Task: estimate the DFT-PBEsol result for Nb$_3$Al$_5$ (space group No. 47).
Answer: lowest zone-centre optic mode frequency (negative when imaginary) 142.9 cm-1, λ$_e$-ph 0.485 and mean free path l$_e$ of conduction electrons at 300 K 5.807 nm

Q: What does DFT-HSE06 give for NbPt$_4$ (space group No. 87)?
A: The atomic volume is 15 Å³ per atom.

Q: What does DFT (LDA) give for Mg$_4$Ga$_2$AsPN$_8$ (space group No. 6) (remark: doubtful)?
A: The hole eff. mass (directional harmonic avg.) is 1.563 m_e.

Task: estimate the DFT-r2SCAN result for Ba$_2$AgCu (space group No. 160) (-2% biaxial strain in the (11-20) plane).
Answer: relative change in the (11-20) interplanar spacing 1.349 %

Task: estimate the PET-MAD-S 1.6 (machine-learned potential) result for TiGeO$_4$ (space group No. 65) (-1.5% uniaxial strain along [001]).
Answer: atomic volume 10 Å³ per atom

Experimentally, ZrO2 (P42/nmc) has a band gap of 5.8 eV (tetragonal).
Q: What does WC give for ZrO2 (space group P42/nmc)?
A: The computed E$_{gap}$ is 4.0 eV.

As measured, unstrained SiO2 (C2/c) has a volume of 12.67 Å³/atom (298 K, diffraction).
Task: estimate the DFT-r2SCAN result for moganite (SiO$_2$) (+1.5% biaxial strain in the (010) plane).
Answer: atomic volume 13 Å³ per atom

Q: What does DFT (LDA) give for Sc$_3$Zr (space group No. 123)?
A: The ΔH$_f$ is 0.0 eV/atom.